Computed values

Formula & Space group & Case & Method & Remark & Result & observed \\
\hline
KI (potassium iodide) & Pm-3m & - & PBE & without LO-TO splitting & highest Γ-point phonon frequency 67 cm-1 & KI (Fm-3m): highest zone-centre phonon 101 cm⁻¹ (film, far-infrared transmission) \\
SnZn2GeO6 & R3 & +0.75% biaxial strain in the (0001) plane & r2SCAN & - & computed Eg (direct) 1.722 eV & - \\